First-principles data

With PBE+D3(BJ), we obtain for CrO3 (Ama2) (-2.4% biaxial strain in the (001) plane) a lattice constant a of 5.611 Å, a lattice constant b of 8.276 Å, a lattice constant c of 4.872 Å, a density of 2.936 g/cm³, a mean distance to the nearest neighbour of 1.624 Å and a shortest distance from O to its first shell of neighbours of 1.581 Å. Measurements on CrO3 (Ama2) find a = 5.743, b = 8.557, c = 4.789 Å (diffraction, on the paper's own axes). Measurements on unstrained CrO3 (Ama2) find a density of 2.74 g/cm³.